Computed values

Calculations on lithium iron(III) diphosphate in P1, triclinic with r²SCAN+U yield a bulk modulus of 81 GPa. With r2SCAN, we obtain for Sn$_{3}$Ge in P-4m2, tetragonal a bulk modulus of 48 GPa. Calculations on FeMoO6Y2 in P21/c with r²SCAN+U yield a bulk modulus of 190 GPa. Calculations on V$_{12}$Si$_{5}$O$_{24}$ in C2, monoclinic with r²SCAN+U yield a bulk modulus of 175 GPa. Calculations on strontium digermanide in P6$_{3}$/mmc, hexagonal with r²SCAN+rVV10 yield a bulk modulus of 52 GPa. Calculations on Ti$_{2}$Fe$_{2}$GaC$_{3}$ in P6$_{3}$/mmc, hexagonal with PBEsol yield a bulk modulus of 225 GPa. Calculations on Ti3Ta2N4 in C2 with r2SCAN yield a bulk modulus of 290 GPa. With r²SCAN+U, we obtain for rhombohedral ferric fluoride a bulk modulus of 25 GPa. Measurements on FeF3 (R-3c) find a bulk modulus of 12 GPa (powder, high-pressure energy-dispersive X-ray diffraction).